Calculated properties

Formula, Symmetry, Case, lab value, Theory, Remark, Volume [Å³/atom]
Au3Zn, Pm-3m, -, Au3Zn (Cmce): volume = 16.26 Å³/atom (diffraction), DFT-LDA, -, 16.0
rhombohedral GeTe, -, -, GeTe (Fm-3m): volume = 27.27 Å³/atom (diffraction), DFT (PBE), -, 28.9
SnSiGe2, R3m, +1.6% biaxial strain in the (0001) plane, -, GFN1-xTB (tight binding), -, 26.1
Pt2PbSi, Pmc21, -, -, DFT (PBE), -, 20.6
InGaAlN3, Imm2, -, -, DFT (PBEsol), -, 12.3
KAuO2, Cmcm, +2% uniaxial strain along [001], unstrained KAuO2 (Pmmm): volume = 15.75 Å³/atom (diffraction), MACE-MPA-0 (machine-learned potential), -, 21.0
Co2TlS2, I4/mmm, -, volume = 18.13 Å³/atom (diffraction), DFT (PBEsol), -, 16.9
bcc Sn, Im-3m, -, Sn (I41/amd): volume = 27.05 Å³/atom (diffraction), rev-vdW-DF2, -, 27.2
hcp Er, -, -, "volume = 30.50 Å³/atom (43 K, diffraction)", r2SCAN meta-GGA, not the ground state; doubtful, 32.6
SnGe2Te3, P-3m1, -, -, r2SCAN meta-GGA, -, 28.4
Pr2TiAlO6, R-3, +1% uniaxial strain along [0001], -, DFT (PBE), -, 11.6
ZrSi3O8, P2/m, -, -, DFT (PBE), -, 9.2